Simulation summary

Task: estimate the r2SCAN meta-GGA result for tetragonal Pb2VO4 in I4/mmm.
Answer: lowest optical-branch frequency at the BZ center (negative for an imaginary mode) -70.88 1/cm

Q: What does SevenNet-0 (machine-learned potential) give for TaPd in P4/nmm (-1.6% uniaxial strain along [100])?
A: The lowest optical-branch frequency at the BZ center (negative for an imaginary mode) is 85.73 1/cm.

Task: estimate the DFT (PBEsol) result for tetragonal MgCu2GeTe4 in I-42m.
Answer: lowest optical-branch frequency at the BZ center (negative for an imaginary mode) 42.29 1/cm

Q: What does HISS give for HfAlC2 in P4/mmm (-2.4% uniaxial strain along [001])?
A: The lowest optical-branch frequency at the BZ center (negative for an imaginary mode) is 199.8 1/cm.

Task: estimate the PET-OMat-S (machine-learned potential) result for monoclinic Cs2Al2P2S in C2/m ((001) biaxial strain, ε = -1%).
Answer: lowest optical-branch frequency at the BZ center (negative for an imaginary mode) 37.45 1/cm

Q: What does HSE06 hybrid DFT give for orthorhombic Ba2PtO4 in Pbam?
A: The lowest optical-branch frequency at the BZ center (negative for an imaginary mode) is 54.52 1/cm.

Q: What does r2SCAN meta-GGA give for tetragonal MgZn2Se3 in P-4m2?
A: The lowest optical-branch frequency at the BZ center (negative for an imaginary mode) is 44.24 1/cm, the isotropic average of the lattice thermal conductivity tensor at room temperature is 12.56 W/(m K), the κL perpendicular to c at room temperature is 14.10 W/(m K), the lattice thermal conductivity in the c direction at room temperature is 9.472 W/(m K) and the lattice thermal conductivity (κxx + κyy + κzz)/3 at room temperature with one isotope per element is 13.24 W/(m K).
Experimentally, MgZn2Se3 (alloy, P63mc) has a thermal conductivity of 2.287 W/(m K) (295 K, photopyroelectric calorimetry).

Q: What does HSE06 hybrid DFT give for trigonal BaRhSbO6 in P312?
A: The lowest optical-branch frequency at the BZ center (negative for an imaginary mode) is 85.14 1/cm.

Task: estimate the SevenNet-l3i5+D3(BJ) (machine-learned potential) result for ScAl2CNO in R-3m (+3% uniaxial strain along [11-20], other dimensions held).
Answer: lowest optical-branch frequency at the BZ center (negative for an imaginary mode) 105.5 1/cm

Task: estimate the HSE06 hybrid DFT result for hexagonal BaTiAs2 in P63/mmc ((0001) biaxial strain, ε = +1.2%).
Answer: lowest optical-branch frequency at the BZ center (negative for an imaginary mode) 66.03 1/cm

Task: estimate the r2SCAN meta-GGA result for Nb5VIn2 in I4/mmm.
Answer: lowest optical-branch frequency at the BZ center (negative for an imaginary mode) 84.64 1/cm

Q: What does r2SCAN meta-GGA give for orthorhombic calcium dioxide in Pna21 (ε_biax = -3% in the (001) plane, all other strains zero)?
A: The lowest optical-branch frequency at the BZ center (negative for an imaginary mode) is 137.8 1/cm, the direction-averaged optical dielectric constant is 3.287 and the orientationally averaged refractive index in the long-wavelength limit is 1.813.
In the lab, unstrained CaO2 (tetragonal, I4/mmm) shows a refractive index of 1.895 (at 589 nm).

Task: estimate the DFT (PBEsol) result for rhombohedral LiICl2 in R-3m (remark: doubtful: it relaxed to a cell whose proportions differ from the given one's by over 8%).
Answer: lowest optical-branch frequency at the BZ center (negative for an imaginary mode) -143.4 1/cm, direction-averaged optical dielectric constant 2.969, orientationally averaged refractive index in the long-wavelength limit 1.723 and birefringence Δn (ne − no) 0.499

Task: estimate the HSE06 hybrid DFT result for hexagonal CoSnO2 in P63/mmc.
Answer: lowest optical-branch frequency at the BZ center (negative for an imaginary mode) 40.86 1/cm

Task: estimate the r2SCAN+D3(BJ) result for trigonal ZrPt2S3Se3 in P3m1.
Answer: lowest optical-branch frequency at the BZ center (negative for an imaginary mode) 26.80 1/cm

Q: What does r2SCAN meta-GGA give for orthorhombic hafnium(IV) selenide in Pbca?
A: The lowest optical-branch frequency at the BZ center (negative for an imaginary mode) is 46.34 1/cm.